Calculated properties

* Cs4Ge(P2Se6)2 (Pca21): r²SCAN+rVV10 cell volume per atom 31.7 Å³/atom [measured: volume = 32.01 Å³/atom (293 K, diffraction)]
* hypodiboric acid (P21/c): SCAN cell volume per atom 8.8 Å³/atom [measured: volume = 8.98 Å³/atom (273 K, diffraction)]
* L12 scandium trialuminide: optB86b-vdW cell volume per atom 17.1 Å³/atom
* L12-ordered PtFe3: r²SCAN+rVV10 cell volume per atom 13.0 Å³/atom [measured: volume = 12.97 Å³/atom (diffraction)]
* anglesite (lead sulphate): PET-OMat (a learned potential that was trained on PBE), at its own relaxed structure and not DFT's cell volume per atom 13.9 Å³/atom
* DyCuGe (P63mc): B3LYP cell volume per atom 19.7 Å³/atom
* alpha-manganese sulphate: revPBE cell volume per atom 13.2 Å³/atom [measured: volume = 12.09 Å³/atom (diffraction)]
* BaTiSi3O9 (P-6c2): LAK cell volume per atom 13.5 Å³/atom [measured: volume = 13.31 Å³/atom (diffraction)]
* Hg3Bi2S2Cl8 (C2/m): AM05 cell volume per atom 27.4 Å³/atom [measured: volume = 26.40 Å³/atom (293 K, diffraction)]
* Mn3Sm2Sb4S12 (C2/m): rev-vdW-DF2 cell volume per atom 21.5 Å³/atom [measured: volume = 22.05 Å³/atom (293 K, diffraction)]
* PbO-type iron monotelluride: r2SCAN cell volume per atom 26.7 Å³/atom [measured: FeTe (P63/mmc): volume = 17.67 Å³/atom (diffraction)]
* cubic Laves phase Ir2La: vdW-DF3-opt2 cell volume per atom 18.9 Å³/atom [measured: volume = 18.92 Å³/atom (diffraction)]
* empressite (AgTe): revPBE (remark: it relaxed far from the starting structure) cell volume per atom 28.6 Å³/atom [measured: volume = 25.74 Å³/atom (diffraction)]
* GaHfPd2 (Fm-3m): r²SCAN+rVV10 cell volume per atom 16.0 Å³/atom
* CrCl2 (Pnnm): rev-vdW-DF2 cell volume per atom 22.0 Å³/atom [measured: volume = 23.00 Å³/atom (diffraction)]
* potassium thioantimonate (Cmc21): r²SCAN+D4 cell volume per atom 28.8 Å³/atom [measured: volume = 29.12 Å³/atom (diffraction)]